First-principles data

r2SCAN, against HSE06's band edges predicts that H in an interstitial position in Mg4As2Te in R-3m has a donor transition level below the conduction band minimum of 0.59 eV, an acceptor ionisation energy (E_A − E_V) of 0.75 eV, a depth of the defect's deepest level from the nearer band edge of 0.59 eV and a formation energy of H_i⁺ at the VBM of 1.17 eV.
r2SCAN+U gives SrMnO3 in R-3m a B_0 of 123 GPa. Measurements on SrMnO3 (4-layer polytype, P63/mmc) find a bulk modulus of 115.6 GPa (powder, synchrotron XRD in diamond anvil cell).
DFT-r2SCAN gives MoIr2 in Cmcm a modulus of rigidity (G) of 205 GPa and a Young modulus of 517 GPa.
DFT-r2SCAN gives the (011) surface of GeSeF2 in Pna21 (remark: may be polar) a surface formation energy of 0.14 J/m2.
DFT-r2SCAN gives TiW2Au (001) in P4_2/mmc (remark: on (001), O next to Ti, H to Ti and W) a r2SCAN energy of H2O fragments coadsorbed on neighboring sites of -2.55 eV.
DFT-r2SCAN predicts that LiRhSeS in R3m has a crystal density of 5.33 g/cc, a ΔE vs. competing phases of 52 meV atom⁻¹ and an energy of cohesion of 3.99 eV per atom.
DFT-r2SCAN gives Ba2Sr3NiCu4 (021) in Cmcm a work function φ of 2.51 eV.
DFT-r2SCAN gives TiW2In in P4/nmm a crystal density of 12.23 g/cc, an energy of cohesion of 5.79 eV per atom and a density of states at the Fermi level of 0.479 per eV per atom.
DFT-HSE06 gives Ga8Al7PbAs15S in Cm a cell volume per atom of 23.4 Å3/atom.
DFT-r2SCAN gives Ni9Si2As in P4/mmm a modulus of rigidity (G) of 104 GPa and a Young modulus of 272 GPa.
DFT-r2SCAN predicts that Si7O4N6 in Cmc2_1 has a magnetization M of 0.00 μB per atom.
DFT-r2SCAN predicts that NbNi6Ga in Pm-3m has a ΔE_f of -0.29 eV per atom.
DFT-r2SCAN predicts that V4Au2C3 in C2/m has a crystal density of 10.09 g/cc, a ΔE vs. competing phases of 4 meV atom⁻¹, an energy of cohesion of 5.88 eV per atom and a density of states at the Fermi level of 0.50 per eV per atom.
DFT-HSE06 predicts that Be3Al2N4 in P6_3/mmc has a calculated E_g^dir of 6.09 eV, a crystal density of 2.99 g/cc and a ΔE vs. competing phases of 132 meV atom⁻¹.
DFT-r2SCAN gives LuGa3 (20-21) in P6_3/mmc a work function φ of 4.12 eV.
r2SCAN+rVV10 predicts that LiSr7Bi3Te3 in R3 has a modulus of rigidity (G) of 19 GPa and a Young modulus of 48 GPa.
DFT-HSE06 gives K2BeF4 in Pnma a calculated E_g^dir of 9.45 eV.
r2SCAN+rVV10 predicts that Zn23SnTe24 (001) in P-4m2 has a surface formation energy of 0.57 J/m2.
r2SCAN+rVV10 predicts that CuAlTe2 in P-4m2 has a cell volume per atom of 27.0 Å3/atom.
DFT-r2SCAN predicts that Ba2Bi2O5 in P-3 has a cell volume per atom of 29.7 Å3/atom.
DFT-r2SCAN predicts that filled skutterudite LaFe4Sb12 has a magnetization M of 0.00 μB per atom.
DFT-r2SCAN predicts that Co4Si3P in R3 has a B_0 of 232 GPa.
r2SCAN+U+rVV10 predicts that Tl23Cu8RuBr48 in P-1 has a ΔE_f of -0.71 eV per atom.
DFT-r2SCAN gives RhV7S14 (0001) in P-3 (remark: on the Rh side of (0001), next to Rh) a dissociation barrier of adsorbed H2 (r2SCAN) of 0.21 eV, a r2SCAN saddle-point energy for H2 dissociation of -0.20 eV and a r2SCAN energy of H2 fragments coadsorbed on neighboring sites of -0.40 eV.